Computed values

| formula | space group | system | method | remark | formation energy [eV/atom] | experimental value |
|---|---|---|---|---|---|---|
| VCrGaC | No. 164 | - | DFT-PBEsol | - | -0.40 | - |
| Sn<sub>3</sub>Te | No. 123 | - | DFT-PBEsol | - | -0.11 | - |
| Sc<sub>3</sub>AsS<sub>2</sub> | No. 71 | - | BEEF-vdW | doubtful: it includes the strain energy of another functional's geometry | -1.73 | - |
| Sr<sub>2</sub>Pt<sub>6</sub>BC | No. 99 | (1+1) SL | vdW-DF3-opt1 | doubtful: it includes the strain energy of another functional's geometry | -0.46 | - |
| BaSrAu<sub>3</sub>Al<sub>4</sub>As | No. 25 | (1+1) SL | TM | doubtful: it includes the strain energy of another functional's geometry | -0.52 | - |
| CuNiZn<sub>2</sub>Ge | No. 13 | (2+2) SL | DFT (r2SCAN) | - | -0.12 | - |
| Heusler MnCo2Si | Fm-3m | - | DFT (r2SCAN) | - | -0.51 | formation enthalpy = -169.6 kJ/mol, or -0.4394 eV/atom (powder, 298 K, high-temperature direct synthesis calorimetry) |
| ordered Ta<sub>0.5</sub>Nb<sub>0.5</sub>B<sub>2</sub> | No. 191 | (2+2) SL | BEEF-vdW | - | -0.70 | - |
| TaCo2 | Fd-3m | - | DFT (r2SCAN) | doubtful | -0.12 | - |
| LaMnGa | No. 129 | - | DFT-PBEsol | - | -0.23 | - |
| PtZnO<sub>2</sub> | No. 166 | - | RPA@r2SCAN | - | -0.83 | - |
| ordered Co<sub>3</sub>Al<sub>0.5</sub>Ga<sub>0.5</sub> | No. 129 | (2+2) SL | DFT-PBEsol | - | -0.15 | - |
| Ni5CuSb2 | R-3m | - | PET-OMat-S (machine-learned potential) | - | -0.09 | - |
| Cu2GeTeSe2 | Cmc21 | - | PET-OMat-S (machine-learned potential) | - | -0.19 | - |
| ZrTiSi2 | Pmmm | - | DFT (LDA) | - | -0.60 | - |
| InHSe | No. 2 | - | rev-vdW-DF2 | - | -0.30 | - |